Calculated properties

formula	space group	case	observed	method	remark	result
YAl₅B₂N₈	P3m1	-	-	r²SCANh	-	calculated Eg^dir 3.148 eV
HfRuNi₄	F-43m	-	-	PBEsol	-	atomic volume 12.3 Å³ per atom
La₂RhIn₄Pb₂	I4/mmm	in the La₂RhIn₄Ge₂ lattice	-	MACE-MPA-0 (machine-learned potential)	-	bulk modulus 101 GPa
BaFeNiP₂	F222	-	-	optB88-vdW	-	calculated VBM–CBM gap 0.00 eV
Ba₂IrCuO₆	Fm-3m	-	-	PBEsol	without LO-TO splitting	ω_max(Γ) 637 1/cm
Ag₅Mn₂Sb	I4mm	-	-	PBEsol	-	atomic volume 17.1 Å³ per atom
FeRu₂	I4/mmm	-	-	WC	-	atomic volume 12.6 Å³ per atom
Pb₃CdSnTe₅	R3m	-	-	PBEsol	doubtful: the gap is so narrow that the bands may be inverted	hole eff. mass (directional harmonic avg.) 0.176 m0
delafossite copper gallium oxide	-	-	-	r²SCAN	doubtful	hole eff. mass (directional harmonic avg.) 1.910 m0
AgCuHgGeSe₄	Ama2	under uniaxial strain of -1.2% in the [100] direction	-	r²SCAN	-	a 8.541 Å; cell parameter along the b axis 8.262 Å; lattice parameter c 11.39 Å; ρ 6.282 g/cm³; average distance from each atom to its closest neighbor 2.443 Å; shortest bond length from Hg to its first coordination sphere 2.569 Å
CoPt5	P4/mmm	-	-	PBEsol+SOC	-	N(E) within ~0.2 eV of EF 1.370 states/eV per atom; highest spin magnetic moment among all atomic sites 1.888 μB; largest magnitude of the atomic orbital moment μL 0.058 μB
AgCd₂GaO₄	Aem2	-	-	MACE-MPA-0 (machine-learned potential)	-	atomic volume 15.6 Å³ per atom
α-nitrogen (N)	-	-	-	SCAN+rVV10	-	atomic volume 19.0 Å³ per atom
Ti3NbFe2	P4/mmm	-	-	PBEsol	-	lowest zone-center optical phonon frequency (negative if imaginary) 106.8 1/cm
Cu₄PbSiS₄Se₂	Cm	ε_biax = -2.4% in the (001) plane	-	HISS	doubtful	calculated Eg^dir 0.308 eV
In₆P₄AsSb	P3m1	ε_biax = -1% in the (0001) plane	-	r²SCAN	-	strain perpendicular to the (0001) plane 0.541 %
ordered Ta₀.₅Nb₀.₅Sn₂	I422	ε_biax = +3% in the (110) plane	-	HSE12s	-	N(E) within ~0.2 eV of EF 0.485 states/eV per atom; strain energy 26.72 meV atom⁻¹; average in-plane normal stress (+ tensile, − compressive) 6.097 GPa
HfMnAuRh	F-43m	-	-	WC	-	N(E) within ~0.2 eV of EF 0.723 states/eV per atom; Fermi-surface average of vF 5.149 10⁵ m/s; spin polarization near EF -21.86 %; highest spin magnetic moment among all atomic sites 3.890 μB
CV₂	P-3m1	under uniaxial strain of +2.4% in the [0001] direction	unstrained VC0.5 (alloy, orthorhombic, Pbcn): band gap = 0 eV (a metal, no gap)	HISS	-	calculated VBM–CBM gap 0.00 eV
ordered VSe₀.₂₅Te₁.₇₅	P3m1	in the Mo₄SeTe₇ lattice	-	r²SCAN+rVV10	-	N(E) within ~0.4 eV of EF 0.284 states/eV per atom; spin polarization near EF 15.03 %; highest spin magnetic moment among all atomic sites 1.212 μB
NbFe₂Ni₅	I4/mmm	-	-	PBEsol	-	bulk modulus 217 GPa
NiWO4	P2/c	spins parallel	NiWO4 (P2/c): ordered moment = 2.25 μB (for Ni, by neutron diffraction, on a single crystal)	HSEsol	-	highest spin magnetic moment among all atomic sites 1.690 μB
MoNb₃CrN₅	Imm2	-	-	PBEsol	-	N(E) within ~0.2 eV of EF 0.466 states/eV per atom; spin polarization near EF 26.69 %; highest spin magnetic moment among all atomic sites 2.402 μB
rammelsbergite (nickel diarsenide)	Pnnm	ε_biax = +1.5% in the (001) plane	-	r²SCAN	-	maximum first-shell Ni–neighbour separation r_max 2.393 Å; strain perpendicular to the (001) plane -1.475 %
CrIrTe	Cmcm	-	-	HSE06+D3(BJ)	-	bulk modulus 90 GPa
Nb₆PdGa	P3	-	-	SCAN+rVV10	doubtful: it includes the strain energy of another functional's geometry	formation energy -0.26 eV per atom
AgGaS2	P3m1	-	-	PET-OMat-S (machine-learned potential)	-	stiffness matrix element C11 14.38 GPa; stiffness matrix element C12 136.2 GPa; stiffness matrix element C13 45.89 GPa; stiffness matrix element C33 158.8 GPa; stiffness matrix element C44 1.95 GPa
BiNbO4	Cmc21	-	-	WC	doubtful: it includes the strain energy of another functional's geometry	formation energy -2.19 eV per atom
In₄S₂Se₃Te	Pm	at 1.5 GPa	-	r²SCAN+D3(BJ)	-	photon energy at which the absorption coefficient reaches 10 μm⁻¹ 2.191 eV; reflectance R at λ = 589 nm 30.90 %; refractive index at 589 nm 3.450; absorption index k at 589 nm 0.411; refractive index at 193 nm 1.969; absorption index k at 193 nm 1.941
Ba₂Mn₂O₅	P4/mmm	-	-	WC	not the ground state	net magnetic moment μ 0.85 μ_B/atom
K2PdF3Cl	Amm2	-	-	HSE06	-	atomic volume 20.7 Å³ per atom
Pd₄Ag₃Sn₂	C2/m	in the Pd₄Cu₃Sn₂ lattice	-	HSE06	doubtful	N(E) within ~0.2 eV of EF 0.201 states/eV per atom